At the LDA level, Sr2Zr2Ni3O8 [I4/mmm] (remark: doubtful: it includes the strain energy of another functional's geometry) shows a ΔH_f of -2.22 eV atom⁻¹.
According to PBEsol, ruthenium diboride [Pmmn, No. 59] (uniaxially strained by +1% along [001]) has a lowest q = 0 optical phonon frequency ν_opt (minus sign if imaginary) of 137.8 cm⁻¹.
According to PBE+U, Sr2WVO6 [Fm-3m] has a largest atomic spin magnetic moment of 2.450 μB.
At the rev-vdW-DF2 level, GeTiO3 [R-3] (-2% biaxial strain in the (0001) plane) shows an electron effective mass of 1.49 m0.
According to rev-vdW-DF2, Ni2PAsSe6 [Cm] (-3.6% biaxial strain in the (001) plane) has an a-axis lattice constant of 6.008 Å, a lattice parameter b of 10.40 Å, a unit-cell edge length c of 6.570 Å, a density of 5.801 g/cm^3, an average nearest-neighbour interatomic distance of 2.337 Å and a shortest P–X distance (X in the first shell) of 2.239 Å.
According to PBEsol, Ti3GeO8 [Pm, No. 6] (uniaxially strained by +2% along [010]) has a computed E_g^dir of 2.906 eV.
According to PBEsol, ScAlN2 [P4/mmm] (-0.8% biaxial strain in the (100) plane) has an atomic volume of 9.8 Å³/atom.
At the HSE06 level, an ultrathin sheet of gallium monosulfide (same cell size and shape as GaSe) shows a conduction band minimum below the vacuum level of 3.96 eV.
According to rev-vdW-DF2, GePb2C3 [P3m1, No. 156] has a density of 9.202 g/cm^3, an average nearest-neighbour interatomic distance of 2.041 Å, an a-axis lattice constant of 3.088 Å, a unit-cell edge length c of 11.43 Å and a mean distance between the Pb site and its first-shell neighbors of 2.389 Å.
At the PBE level, AuHgSn8 [C222, No. 21] (uniaxially strained by -0.8% along [100]) shows an a-axis lattice constant of 6.700 Å, a lattice parameter b of 12.07 Å, a unit-cell edge length c of 6.735 Å, a density of 8.216 g/cm^3, an average nearest-neighbour interatomic distance of 2.930 Å and a shortest Hg–X distance (X in the first shell) of 3.015 Å.
According to PBEsol, face-centered cubic cobalt metal has a single-crystal elastic constant C12 of 195.4 GPa, a single-crystal elastic constant C44 of 163.0 GPa and a largest atomic spin magnetic moment of 1.634 μB. Experiment gives it a C12 of 160 GPa (298 K) and a C44 of 92 GPa (298 K). Experiment gives Co (cubic close-packed (fcc), nanocrystalline, Fm-3m) an ordered moment of 1.8 μB (film, 21.6 nm, for Co, 300 K, SQUID magnetometry).
According to PBEsol, Ru3Rh [Pm-3m, No. 221] has a lowest q = 0 optical phonon frequency ν_opt (minus sign if imaginary) of 127.3 cm⁻¹.
According to PBE, MnPtSb [F-43m] has a near-Fermi-level density of states (DOS, window half-width ≈ 0.2 eV) of 0.306 states/eV per atom, a mean Fermi velocity ⟨v_F⟩ of 7.041 10⁵ m/s, a near-E_F spin polarization of 65.22 % and a largest atomic spin magnetic moment of 3.873 μB. Experiment gives it an ordered moment of 4.02 μB (for Mn, the spin part alone, by x-ray magnetic circular dichroism).
According to PBE, dinickel orthosilicate [Fd-3m, No. 227] has a largest atomic spin magnetic moment of 1.571 μB. As measured, Ni2SiO4 (Pnma) has an ordered moment of 2.03 μB (for Ni, 2 K, neutron powder diffraction).
At the r2SCAN level, an ultrathin sheet of TaNbMo2Se8 (+1.5% in-plane uniaxial strain perpendicular to the shortest lattice vector) shows a WF of 5.65 eV.
At the PET-OMat-S (machine-learned potential) level, HfNbSi4 [Amm2, No. 38] (remark: without LO-TO splitting) shows a highest Γ-point phonon frequency of 427 cm⁻¹.
According to PBE, Ba2Au3Sb3O8 [R32, No. 155] has an atomic volume of 16.7 Å³/atom.
At the HSE06@PBE level, magnesium silicon nitride [R-3m, No. 166] shows a computed electronic band gap of 5.73 eV. Experiment gives MgSiN2 (wurtzite-type superstructure, orthorhombic, Pna21) a band gap of 5.6 eV (powder, X-ray absorption and emission spectroscopy).
At the GLLB-SC level, Pb2SnTiO6 [R3m, No. 160] (uniaxially strained by +1.6% along [0001]) shows an electron effective mass of 0.50 m0.
At the PBEsol level, NiRu3Si8 [Pm-3m, No. 221] shows an atomic volume of 14.3 Å³/atom.
At the r2SCAN level, MnS [P63/mmc] (remark: not the ground state) shows a magnetic moment of 2.50 μB/atom.
According to PBEsol, an ultrathin sheet of molybdenum(III) chloride (remark: not the ground state) has a magnetic moment of 0.25 μB/atom.
According to PBEsol, tetragonal hafnium dioxide (biaxially strained by -1.2% in the (100) plane) has a strain energy E_s of 3.445 meV/atom and an avg. in-plane stress (+ = tension) of -4.093 GPa.
At the GLLB-SC level, 3R-MoSSe shows a computed E_g^dir of 1.938 eV.
At the SevenNet-l3i5 (machine-learned potential) level, SrCaSn2O6 [P4/mmm, No. 123] shows a lowest q = 0 optical phonon frequency ν_opt (minus sign if imaginary) of -201.2 cm⁻¹.
At the PBEsol level, bromargyrite (silver monobromide) (remark: without LO-TO splitting) shows a highest Γ-point phonon frequency of 87 cm⁻¹. When it is measured, the highest zone-centre phonon is 85 cm⁻¹ (25 K, far-infrared reflection).
According to PBE, Zn4SnSiO8 [I-4] has a computed E_g^dir of 1.923 eV.
At the MACE-MPA-0 (machine-learned potential) level, NbSi5C6 [P3m1, No. 156] shows a lowest q = 0 optical phonon frequency ν_opt (minus sign if imaginary) of 87.09 cm⁻¹.
At the PBE level, GaAlNP [Pmm2, No. 25] shows an atomic volume of 15.5 Å³/atom.
According to GLLB-SC, an ultrathin sheet of SnGeSSe has a directionally averaged hole effective mass (harmonic mean) of 0.182 m0.
According to PET-OMat-S (machine-learned potential), CoF3 [R-3c] has an atomic volume of 12.5 Å³/atom. In the lab, CoF3 (R-3c) shows a volume of 12.09 Å³/atom (diffraction).
According to PBE, PtPd2TiSi4 [Pm, No. 6] has a computed electronic band gap of 0.00 eV.